DFT results

Task: estimate the LDA result for ScInN2 (P4/mmm).
Answer: mean atomic volume 11.5 Å³/atom

Task: estimate the r2SCAN result for Ga2AlAs3 (I-4m2) (+0.75% uniaxial strain along [100]).
Answer: mean atomic volume 22.9 Å³/atom

Q: What does PBE give for B2 ruthenium monosilicide (+1.5% uniaxial strain along [110])?
A: The mean atomic volume is 12.7 Å³/atom.

Q: What does PBEsol give for PtCu2 (Fd-3m)?
A: The mean atomic volume is 12.4 Å³/atom.

In experiments on unstrained TaB2 (P6/mmm), the volume is 8.90 Å³/atom (diffraction).
Task: estimate the PBEsol result for hexagonal tantalum diboride (-1.2% uniaxial strain along [11-20]).
Answer: mean atomic volume 9.0 Å³/atom

When CdTiO3 (R-3) is measured, the volume is 11.85 Å³/atom (diffraction).
Q: What does optB88-vdW give for ilmenite CdTiO3 (R-3)?
A: The mean atomic volume is 12.1 Å³/atom.

When Li2AuGe (F-43m) is measured, the volume is 14.68 Å³/atom (diffraction).
Q: What does PET-OMAD-S (machine-learned potential) give for Li2AuGe (F-43m)?
A: The mean atomic volume is 14.5 Å³/atom.

When KH (Fm-3m) is measured, the volume is 23.15 Å³/atom (diffraction).
Task: estimate the rSCAN result for potassium hydride (Fm-3m).
Answer: mean atomic volume 22.5 Å³/atom

Task: estimate the PBEsol result for niobium monoselenide (Pm-3m).
Answer: mean atomic volume 20.7 Å³/atom

In the lab, unstrained Na3OCl (Pm-3m) shows a volume of 18.18 Å³/atom (diffraction).
Task: estimate the PBEsol result for cubic antiperovskite Na3OCl (+1% biaxial strain in the (001) plane).
Answer: mean atomic volume 18.3 Å³/atom

Q: What does PBE give for CsCl-type TaMo?
A: The mean atomic volume is 16.8 Å³/atom.

In the lab, Ti3Al (P63/mmc) shows a volume of 16.72 Å³/atom (300 K, diffraction).
Q: What does LDA give for trititanium aluminide (P63/mmc)?
A: The mean atomic volume is 15.6 Å³/atom.

Q: What does AM05 give for Ru2CuAl (I-4m2)?
A: The mean atomic volume is 13.0 Å³/atom.

Experiment gives CsCdBr3 (Pm-3m) a volume of 30.28 Å³/atom (diffraction).
Q: What does SCAN give for cubic perovskite caesium cadmium bromide?
A: The mean atomic volume is 33.8 Å³/atom.

Measurements on RuTi (Pm-3m) find a volume of 14.47 Å³/atom (diffraction).
Q: What does PBEsol give for CsCl-type RuTi?
A: The mean atomic volume is 14.1 Å³/atom.

Experimentally, Ta (Im-3m) at ambient pressure has a volume of 18.06 Å³/atom (diffraction).
Q: What does PBE give for bcc tantalum metal (at 4.5 GPa)?
A: The mean atomic volume is 17.9 Å³/atom.